The (001) surface of rock-salt RbCl in Fm-3m (16.3 Å film) was studied in r2SCAN+D3(BJ), where its calculated band gap equals 5.6 eV. In the lab, bulk RbCl (Fm-3m) shows a band gap of 8.29 eV.
Within DFT (LDA), ordered CaMg0.5Cd0.5Si2O6 in C2 is found to have a calculated band gap of 4.3 eV.
Within HSE06@PBE, Cd3STe2 in Cm is found to have a calculated band gap of 1.0 eV.
InScGaN3 in Cm was studied in DFT-PBE, where its calculated band gap equals 1.7 eV.
Within DFT-PBE, the (010) surface of Ta2AsP in Imm2 (3.4 Å film) (remark: doubtful: the gap is so narrow that the bands may be crossed or inverted) is found to have a calculated band gap of 0.1 eV.
Cs4HFI2 in Cmmm was studied in GW (G0W0 from PBE), where its calculated band gap equals 4.9 eV.
Within GW (G0W0 from PBE), Mo4S3Te5 in Pm is found to have a calculated band gap of 0.9 eV.
stannic sulfide (SnS2) in Fd-3m was studied in HSE06@PBE, where its calculated band gap equals 2.0 eV. As measured, SnS2 (hexagonal, P-3m1) has a band gap of 2.3 eV.
wurtzite Si0.5Ge0.5 was studied in WC, where its calculated band gap equals 0.3 eV. Experimentally, Si0.5Ge0.5 (alloy, amorphous) has an optical gap of 1.43 eV (film, hydrogenated a-Si,Ge:H, about 50 at.% Ge, magnetron sputtered, Tauc plot).
A sheet of alpha-SnSe in Pnma (1 layer) was studied in r2SCAN+rVV10, where its calculated band gap equals 1.4 eV. When SnSe (alpha phase monolayer, staggered black-phosphorus type, Pnma) is measured, the band gap is 2.12 eV (monolayer, film, 4.2 K, scanning tunneling spectroscopy).
A slab cut parallel to the (11-20) plane of Y2CSe (~7 Å thick, indexed on the ordered crystal's axes) was studied in DFT-PBEsol, where its calculated band gap equals 0.7 eV.
Within AM05, Cd3F2Br2Cl2 in Fmmm is found to have a calculated band gap of 2.1 eV.
A nanosheet of CdGeI4 in Pm (3-layer) was studied in HSE06@PBE, where its calculated band gap equals 2.6 eV.
Within DFT-HSE06, a (110)-oriented surface of chromium(III) tantalate (CrTaO4) in I4_1md (4.6 Å slab) is found to have a calculated band gap of 3.6 eV. In experiments on bulk CrTaO4 (alloy, P42/mnm), the band gap is 2.82 eV (UV-vis diffuse reflectance).
a GaAl2P3(11-20) slab in P3m1 (3.9 Å slab) was studied in PBE0@PBE, where its calculated band gap equals 3.5 eV.
ordered CoGa0.5Al0.5 in P4/mmm was studied in DFT-PBE, where its calculated band gap equals 0.0 eV.
Within DFT-PBEsol, an orthorhombic caesium lead bromide(010) slab (4.5 Å slab) is found to have a calculated band gap of 3.8 eV.
Within PW91, PbSi3Ge2Sn2 in Fmm2 is found to have a calculated band gap of 0.0 eV.
ordered Hf0.5Zr0.5S2 in P2_1/c was studied in HSE06@PBE, where its calculated band gap equals 1.3 eV.
zincblende beryllium monosulfide in F-43m was studied in HSE06@PBE, where its calculated band gap equals 4.1 eV. Measurements on it find a band gap of 5.5 eV.
a Mg2CdO3(010) slab in Immm (9.0 Å slab) was studied in DFT-PBEsol, where its calculated band gap equals 1.7 eV.
Within HSE06@PBE, elemental silicon (Si) is found to have a calculated band gap of 1.1 eV. As measured, it has a band gap of 1.12 eV (cubic, 298 K).
ordered InTe0.25Se0.25S0.5 in Pm was studied in r2SCAN+D4, where its calculated band gap equals 0.9 eV.
Within DFT (LDA), a full-Heusler Co2FeGe(110) slab (6.0 Å slab) is found to have a calculated band gap of 0.0 eV.
A nanosheet of ordered GaTe0.5Se0.5 in P3m1 (3-layer) was studied in DFT-r2SCAN, where its calculated band gap equals 1.2 eV. Experimentally, GaTe0.5Se0.5 (alloy, monoclinic, C2/m) has a band gap of 1.8 eV (nanostructure, photoluminescence).
SnSb2Te4 in R-3m was studied in DFT-HSE06, where its calculated band gap equals 0.3 eV.
Within PBE0@PBE, an ordered CdSe0.5Te0.5(100) slab in Pmn2_1 (4.4 Å slab) is found to have a calculated band gap of 3.6 eV.
A (110)-oriented surface of potassium fluoride (KF) in Fm-3m (11.3 Å slab) was studied in PBE+D3(BJ), where its calculated band gap equals 4.7 eV. Experimentally, bulk KF (Fm-3m) has a band gap of 10.9 eV.
Within DFT-PBE, a SrPdPtAs2(110) slab in P4/nmm (6.6 Å slab) is found to have a calculated band gap of 0.0 eV.
Within DFT-HSE06, rhombohedral graphite (carbon) (remark: doubtful: the gap is so narrow that the bands may be crossed or inverted) is found to have a calculated band gap of 0.1 eV. Measurements on C (diamond, Fd-3m) find a band gap of 5.47 eV (undoped).
Within DFT (LDA), a Ni3In2Sb2(010) slab in Cm (4.1 Å slab) is found to have a calculated band gap of 0.0 eV.
The (101) surface of rutile GeO2 in P42/mnm (7.3 Å film) was studied in DFT-r2SCAN, where its calculated band gap equals 2.9 eV. Experimentally, bulk GeO2 (rutile, P42/mnm) has a band gap of 4.68 eV (10 K, optical absorption).